DFT results

At the MACE-MPA-0 (machine-learned potential) level, HfAu4Cd [C2/m] shows a bulk modulus of 117 GPa. At the EAM (force field) level, PdCu4 [C2/m] shows a bulk modulus of 126 GPa. According to r²SCAN, TaNbO5 [P4/nmm] has a bulk modulus of 119 GPa. According to PBEsol, Cd7Cu [Fmmm] has a bulk modulus of 62 GPa. At the r²SCAN level, Sc3Sb2Te [P-3m1] shows a bulk modulus of 68 GPa. According to MACE-MPA-0 (machine-learned potential), Ta2MoMn [Fm-3m] has a bulk modulus of 267 GPa. According to rVV10, HfWSe4 [P-3m1] has a bulk modulus of 39 GPa. According to MACE-MPA-0 (machine-learned potential), Pd2Sb [Cmc21] has a bulk modulus of 116 GPa. At the PET-OMat-S (machine-learned potential) level, Hf15Ru [Pm-3m] shows a bulk modulus of 95 GPa. At the Stillinger-Weber (force field) level, Cd6SSeTe4 [Cm] shows a bulk modulus of 28 GPa. According to MACE-MPA-0 (machine-learned potential), Fe3Ni [P4/mmm] has a bulk modulus of 184 GPa. According to MACE-MPA-0 (machine-learned potential), MgGeSbAs [P1] has a bulk modulus of 39 GPa. At the PET-OMAD-S (machine-learned potential) level, ordered Ta0.5Nb0.5Al3 [Amm2] shows a bulk modulus of 121 GPa. According to MACE-MPA-0 (machine-learned potential), Ni2B [P63/mmc] has a bulk modulus of 185 GPa. When Ni2B (I4/mcm) is measured, the bulk modulus is 236.8 GPa (powder, high-pressure X-ray diffraction). According to r²SCAN, MoCr3Al2C2 [P3m1] has a bulk modulus of 205 GPa. At the PBEsol level, LaIn2 [Cmmm] (on the lattice of CeIn2) shows a bulk modulus of 74 GPa. According to PBEsol, ZnLuAlTe4 [I-4] has a bulk modulus of 26 GPa. According to MACE-MPA-0 (machine-learned potential), NiCu4S5 [I-4] has a bulk modulus of 75 GPa. According to HSE06, PtPdAuGa [P4mm] has a bulk modulus of 175 GPa. According to MACE-MPA-0 (machine-learned potential), La3CuN3 [P4/mmm] has a bulk modulus of 102 GPa. According to SOGGA, VPt3 [Pm-3m] has a bulk modulus of 285 GPa. According to r2SCAN+rVV10, Ca2CrO3I [P4/nmm] has a bulk modulus of 56 GPa. At the PBEsol level, KB2BiO6 [R-3] shows a bulk modulus of 52 GPa. According to SevenNet-0 (machine-learned potential), Fe7Pd [I4/mmm] has a bulk modulus of 163 GPa. According to PBEsol, VCoGe2 [P4/nmm] has a bulk modulus of 161 GPa. At the HSE06 level, Sc4AuAg2Al [R-3m] (cell parameters taken from Sc4AuAg2In) shows a bulk modulus of 78 GPa. According to PET-OMAD-S (machine-learned potential), Hf3NbCN2 [Imm2] has a bulk modulus of 214 GPa. At the PET-MAD-S 1.6 (machine-learned potential) level, Ga3AlPBi3 [Pmm2] shows a bulk modulus of 49 GPa. According to r²SCAN, OsIn2 [Fddd] has a bulk modulus of 148 GPa. According to SevenNet-l3i5 (machine-learned potential), ordered Cs0.75Na0.25S [Immm] has a bulk modulus of 14 GPa. At the PBEsol level, VRu3 [Pm-3m] shows a bulk modulus of 308 GPa. At the PET-OMAD-S (machine-learned potential) level, V3W4 [R-3] shows a bulk modulus of 244 GPa.